crystal, space group, system, method, volume [Å^3/atom], experiment
rhombohedral BiNaS₂, No. 166, -, r2SCAN+rVV10, 23, -
hexagonal GaS, -, -, rVV10, 22, volume = 21.57 Å³/atom (diffraction)
monoclinic PbKF₅, No. 15, -, r2SCAN, 21, -
tetragonal Ga₂AgLi, No. 119, -, r2SCAN+rVV10, 16, -
tetragonal CdHgMg₂Se₄, No. 121, -, r2SCAN, 28, -
cubic Ga₂MnO₄, No. 227, -, r2SCAN+rVV10, 11, -
orthorhombic Ni₄Mn, No. 65, -, revTPSS, 11, -
monoclinic NbAlO₄, No. 8, -, HSE06, 12, -
hexagonal SnSc₃N₂, No. 194, -, r2SCAN, 15, -
tetragonal GaInAg₂Te₄, No. 82, -, r2SCAN, 32, -
hexagonal In₂Pt₃, No. 194, -, r2SCAN, 19, -
monoclinic In₄Ge₂O₉HF₃, No. 7, -, r2SCAN, 13, -
monoclinic AgAs₂, No. 14, -, r2SCAN, 23, -
Ta2C, Pbcn, -, r2SCAN, 14, "Ta2C (P-3m1): volume = 13.77 Å³/atom (293 K, diffraction)"
Lu4BiP3, I4/mmm, -, r2SCAN+rVV10, 23, -
tetragonal SnSr₁₅Ge₁₆O₄₈, No. 107, -, r2SCANh, 11, -
orthorhombic InNi₂Sm₂, No. 65, -, r2SCAN, 21, -
CaPb15Zr16O48, Imm2, -, HSE06, 14, -
tetragonal NbCu₂YSr₂O₈, No. 123, -, r2SCAN+U, 13, -
monoclinic WNa₃N₃, No. 14, treated as non-magnetic, r2SCAN, 16, "WNa3N3 (Cc): volume = 15.37 Å³/atom (293 K, diffraction)"
trigonal EuGeBr, No. 164, -, r2SCAN+rVV10, 28, -
trigonal Hf₁₆N, No. 164, treated as non-magnetic, r2SCAN, 21, -
monoclinic V₂Ga₄O₉, No. 12, -, HSE06, 11, -
monoclinic Au₂OsSc₈, No. 12, -, r2SCAN, 21, -
cubic Zn₃CdS₄, No. 215, -, r2SCAN+rVV10, 21, -
orthorhombic SnTl₂Se₄, No. 40, -, r2SCAN, 33, -
trigonal Nd₂O₂S, No. 164, -, HSE06, 19, volume = 18.31 Å³/atom (diffraction)
tetragonal Ag₄TeS₅, No. 87, -, r2SCAN+rVV10, 19, -
L21 InAu₂Pr, -, -, r2SCAN, 23, volume = 21.95 Å³/atom (diffraction)
Bi24TaAs7S48, P1, -, r2SCAN+rVV10, 25, -
Sc6Os7Al16, Fm-3m, -, r2SCAN+rVV10, 16, -
monoclinic HgCN₅H₂, No. 14, -, r2SCAN+rVV10, 12, "volume = 12.14 Å³/atom (298 K, diffraction)"